Calculated properties

Ti2FeB2 [Cmmm] by DFT-r2SCAN -> volume 10.4 Å³ per atom
TaI4Br [Pmmn] by r²SCAN+D4 -> magnetic moment 0.00 μB per atom
BeSiO3 [No. 167] by DFT-HSE06 -> theoretical least direct gap 8.12 eV
AlHTe [No. 148] by DFT-r2SCAN -> density 3.39 g/cm³, cohesive energy 3.02 eV/atom
Sr3Ga2As4 [C2/c] by DFT-r2SCAN -> volume 27.1 Å³ per atom
MnFeN2 [P-4m2] by DFT-r2SCAN -> magnetic moment 0.25 μB per atom
famatinite-type Cu3AsSe4 by r²SCAN+rVV10 -> formation energy -0.18 eV per atom; vs experimental value: formation enthalpy = -146.3 kJ/mol, or -0.1895 eV/atom (powder, 298 K, EMF)
IrCu3H6 [P-31c] by DFT-r2SCAN -> formation energy 0.05 eV per atom
Sr3La2Hf3O12 [P1] by r²SCAN+rVV10 -> volume 14.4 Å³ per atom
CaSb2O4 [No. 139] by r²SCAN+rVV10 -> formation energy -2.03 eV per atom
Ba(OH)Br·2H2O [No. 129] by r²SCAN+rVV10 -> density 3.75 g/cm³, energy above competing phases -15 meV/atom, cohesive energy 3.96 eV/atom
InS [No. 166] by r²SCAN+rVV10 -> magnetic moment 0.00 μB per atom
RbMn4AsTe3 [Cmcm] by r²SCAN+rVV10 -> density 4.50 g/cm³, energy above competing phases 34 meV/atom, cohesive energy 3.47 eV/atom
AgAuO2 [No. 14] by DFT-HSE06 -> formation energy -0.05 eV per atom
Ba2Ni3 [No. 164] by DFT-r2SCAN -> magnetic moment 0.09 μB per atom
GaBr3 [No. 23] by r²SCAN+D4 -> magnetic moment 0.00 μB per atom